Computed values

| crystal | space group | system | theory | remark | cell volume per atom [Å³ per atom] | expt. |
|---|---|---|---|---|---|---|
| Mn4Co2GaSi | P-4m2 | - | PBEsol | doubtful | 11.0 | - |
| PdCu | R-3m | - | rSCAN | - | 13.4 | PdCu (Pm-3m): volume = 13.34 Å³/atom (diffraction) |
| LuVO3 | Pnma | at 10 GPa | r2SCAN | - | 10.5 | - |
| NiPtAl12 | P-1 | - | PET-MAD-S 1.6 (machine-learned potential) | - | 15.0 | - |
| La2Pd4P3 | I-4m2 | - | PBEsol | - | 18.3 | - |
| MgBe3Se4 | P-43m | -1.5% biaxial strain in the (001) plane | HSE06 | - | 18.9 | - |
| Y2NiGa | P4/mmm | - | r2SCAN | - | 21.0 | - |
| 3R-CaGe2 | - | - | r2SCAN | - | 23.9 | - |
| NTe | Cmcm | started as Cmcm | SCAN+rVV10 | - | 18.9 | - |
| VFe | Imma | - | r2SCAN | doubtful | 12.4 | VFe (Pm-3m): volume = 12.32 Å³/atom (diffraction) |
| Co2Al3 | I4/mmm | - | TM | - | 12.0 | - |
| Ti2Nb2WRu3 | P4mm | - | SevenNet-0 (machine-learned potential) | - | 15.9 | - |